- CrCo5 (Cmmm, no. 65): DFT-LDA calculated electronic band gap 0.0 eV
- Cu3In (Fm-3m): AM05 cell volume per atom 14 Å³ per atom
- Ta7Co6 (R-3m), +3% uniaxial strain along [0001], other dimensions held: r²SCAN DOS near E_F (about ±0.4 eV) 1.061 states/eV per atom, σ (uniaxial, tension positive) 11.56 GPa
- MgHg2ZnTe4 (I-4, no. 82): vdW-DF-C09 lowest optical-branch frequency at the BZ center (negative for an imaginary mode) 28.88 cm^-1
- AgBC4N4 (P-43m, no. 215), +1.6% (001) biaxial strain: r²SCAN lowest photon energy hν with α ≥ 10 μm⁻¹ 4.572 eV, reflectance at 589 nm 6.569 %, real refractive index (589 nm) 1.689, imaginary refractive index (589 nm) 0.000, real refractive index (193 nm) 1.605, imaginary refractive index (193 nm) 0.006
- Cd2MgSSe2 (P-3m1, no. 164): r²SCAN calculated lowest direct bandgap 1.570 eV
- Ti2GaC MAX phase, -2.4% strain applied along the [0001] axis: GGA-PBEsol DOS near E_F (about ±0.2 eV) 0.341 states/eV per atom, E(ε) − E(0) 6.637 meV atom⁻¹, σ (uniaxial, tension positive) -6.459 GPa
- LaGaSe2 (Cm): PET-OMat-S (machine-learned potential) bulk modulus B_0 54 GPa
- BaNiO3 (P63mc): PET-OMat-S (machine-learned potential) (remark: doubtful) cell volume per atom 14 Å³ per atom [measured: volume 13.20 Å³/atom (diffraction)]
- YCuO3 (Pbcm, no. 57): r²SCAN hole conductivity effective mass (directional harmonic mean) 1.244 m_0, optical transition energy (median) 3.139 eV
- BaIrGe (P4/nmm, no. 129): SOGGA (remark: doubtful: it relaxed to a cell whose proportions differ from the given one's by over 8%) formation energy -0.6 eV per atom
- CaAg4P2 (Cmmm): PET-MAD-S 1.6 (machine-learned potential) formation energy -0.4 eV per atom
- Li3BiO4 (I-42m, no. 121): r2SCAN-L electron effective mass m* 0.52 m_0
- LaBi2 (Pnma, no. 62): SevenNet-l3i5 (machine-learned potential) cell volume per atom 32 Å³ per atom
- C6H2B2Cl2Se4 (P-1, no. 2), at 2 gigapascals: mBJ calculated electronic band gap 3.5 eV
- W2NbAl5 (I4/mmm, no. 139): MS2 DOS near E_F (about ±0.2 eV) 0.536 states/eV per atom
- ZrRu2Si3 (I4/mmm): GGA-PBEsol formation energy -0.6 eV per atom
- Sr2CuAuO4 (C2/m, no. 12): GGA-PBEsol (remark: doubtful: two programs disagree under PBEsol) hole conductivity effective mass (directional harmonic mean) 1.839 m_0
- Sc6TeO12 (R-3, no. 148): SOGGA11 calculated lowest direct bandgap 4.267 eV
- ZrHg2Sb (I-4m2, no. 119): GGA-PBEsol calculated electronic band gap 0.0 eV
- Ca2VO4 (Pbam, no. 55), ferromagnetic order: HSE magnetization M 0.1 μ_B/atom
- TaPdNi2 (P4/mmm): PET-OMat-S (machine-learned potential) arithmetic mean of the Voigt and Reuss shear moduli 45.01 GPa, Hill-averaged Young's modulus 125.6 GPa, elastic constant C11 264.2 GPa, elastic constant C12 154.2 GPa, elastic constant C13 182.5 GPa, elastic constant C33 226.7 GPa
- Mg6Ag2Ga (P-3m1, no. 164): GGA-PBEsol calculated electronic band gap 0.0 eV
- Nb9AsO25 (P4/n, no. 85), -1.5% strain applied along the [110] axis: HSE calculated electronic band gap 3.8 eV